Formula  Space group  observed  Functional  Result
orthorhombic HfSrO$_3$  Pnma, #62  -  DFT-HSE06  scattering efficiency of the strongest Raman line above 50 cm⁻¹ in HSE06 15.8 10⁻⁹ per cm and steradian; scattering efficiency of all the Raman lines above 50 cm⁻¹, longitudinal ones aside, in HSE06 98.0 10⁻⁹ per cm and steradian; share of the strongest Raman line in the spectrum's area, in HSE06 16 %; highest vibration at Γ, without the longitudinal shift, in HSE06 817 cm⁻¹
monoclinic ScAsTe$_3$  C2/m, #12  -  r2SCAN+rVV10  energy of formation -0.70 eV/atom
magnesite (MgCO3)  R-3c  formation enthalpy -1095.8 kJ/mol, or -2.2714 eV/atom (298 K)  r2SCAN+rVV10  energy of formation -2.26 eV/atom
tetragonal WCaBa$_2$O$_6$  I4/m, #87  volume 14.76 Å³/atom (diffraction)  r2SCAN+U  volume 14.8 Å³/atom